GGA-PBE gives W3MoS5TeSe2 (space group Pm) (remark: doubtful: it includes the strain energy of another functional's geometry) an E_mix (ref. W₃MoS₅Se₃ and W₃MoS₅Te₃, both Pm) of 0.954 meV per atom.
PBE+D3(BJ) predicts that Sb₂Se₂Te (space group R3̄m) has an average volume per atom of 27.9 A^3/atom. In the lab, Sb2Se2Te (R3m) shows a volume of 28.79 Å³/atom (diffraction).
r2SCAN+D3(BJ)-ATM gives the point defect v_{Cd}[0] (next to 4 Se) in ordered CdS₀.₂Se₀.₈ (space group Imm2) (30-atom cell, from the pure elements) (remark: doubtful: it includes the strain energy of another functional's geometry) a defect formation enthalpy ΔH_f of 3.97 eV.
PET-OMAD-S (machine-learned potential) gives GeSiCSn (space group R3m) an average volume per atom of 18.3 A^3/atom.
PET-OMAD-S (machine-learned potential) gives Ru₃Rh₄ (space group C2/m) a heat of formation of 0.04 eV per atom.
GGA-PBEsol gives a (0001)-oriented CrSi2-type TaGe₂ surface (13.5 Å film) an average DOS within approximately ±0.2 eV of the Fermi level of 0.633 states/eV per atom.
optB88-vdW gives a neutral Sb vacancy (next to 1 Al and 3 Ga) in GaAlSb2 (space group R3m) (28-atom cell, from the pure elements) (remark: doubtful: it includes the strain energy of another functional's geometry) a defect formation enthalpy ΔH_f of 2.28 eV.
WC gives a sheet of ReMoS2Se2 (space group C2/m) (2 layers) a theoretical bandgap energy of 0.00 eV.
DFT-LDA gives TiSnGe₄Si₂O₁₆ (space group Pmm2) a harmonic mean of the directional hole effective masses of 1.364 m0.
HSE06 hybrid DFT gives ordered Cd₀.₅Hg₀.₅Te₀.₅Se₀.₅ (space group R3m) a theoretical bandgap energy of 0.15 eV.
PBE+D3(BJ) predicts that ZnGeO₃ (space group C2/m) has a heat of formation of -1.51 eV per atom.
r2SCAN+D3(BJ)-ATM+SOC predicts that In₉AlGa₂Te₃Se₉ (space group P31m) (remark: doubtful: it includes the strain energy of another functional's geometry) has an E_mix (ref. In₃GaTeSe₃ and In₃AlTeSe₃, both P3m1) of -0.516 meV per atom.
GGA-PBE gives the point defect Bᵢ[0] in MgScB₄ (space group Pmmm) (24-atom cell) an average DOS within approximately ±0.4 eV of the Fermi level of 0.197 states/eV per atom.
SevenNet-l3i5 (machine-learned potential) predicts that the point defect v_{N}[0] (site 3 of 6) in Hf₂TiNb₃N₆ (space group P3m1) (48-atom cell, from the pure elements) has a defect formation enthalpy ΔH_f of 2.10 eV.
r2SCAN meta-GGA gives the point defect v_{P}[0] in ordered GaP₀.₅As₀.₅ (space group P3m1) (36-atom cell) a theoretical maximum gap around the Fermi energy of 0.375 eV and a theoretical HOMO-LUMO gap of 0.000 eV. As measured, undoped GaP0.5As0.5 (alloy, F-43m) has a band gap of 2.05 eV.
GGA-PBE gives the (100) surface of HfPtGe2 (space group Pmn21) (3.8 Å film) an EA of 4.04 eV.
GGA-PBEsol predicts that the point defect N_{O} (site 2 of 3) in moganite (SiO₂) (space group C2/c) (8.33% N) has a lattice parameter along the a axis of 13.90 Å, a unit-cell parameter b of 4.948 Å, a length of lattice vector c of 8.793 Å, an average of the 2 shortest interatomic distances from the doping site of 1.707 Å and a relative change in mean atomic volume of 0.533 %.
GGA-PBEsol gives ordered Cd₀.₂₅Zn₀.₇₅S (space group Amm2) a lattice parameter along the a axis of 3.874 Å, a unit-cell parameter b of 9.287 Å, a length of lattice vector c of 9.591 Å, a mass density of 4.204 g/cc, a mean nearest-neighbour distance of 2.333 Å and a min. internuclear distance of 2.310 Å.
PET-OMAD-S (machine-learned potential) gives a (010)-oriented Ge₃SSeTe surface (space group Cm) (4.0 Å film) a specific surface energy of 0.26 J m⁻².
PET-OMat-S (machine-learned potential) predicts that Zr₂PdZn (space group P4/mmm) has a heat of formation of -0.43 eV per atom.
r2SCAN+D3(BJ)-ATM gives TiWGe₂Si₂ (space group F222) an average DOS within approximately ±0.2 eV of the Fermi level of 0.305 states/eV per atom.
PBE+D3(BJ) gives a sheet of 2H-WSSe (space group P63mc) (2 layers) a harmonic mean of the directional hole effective masses of 1.063 m0.
HSE06@PBE gives Mg₃Hg₃Se₅S (space group Cm) a theoretical bandgap energy of 1.12 eV.
PBE+D3(BJ) predicts that alpha-CsHF₂ (space group I4/mcm) has an average volume per atom of 19.1 A^3/atom.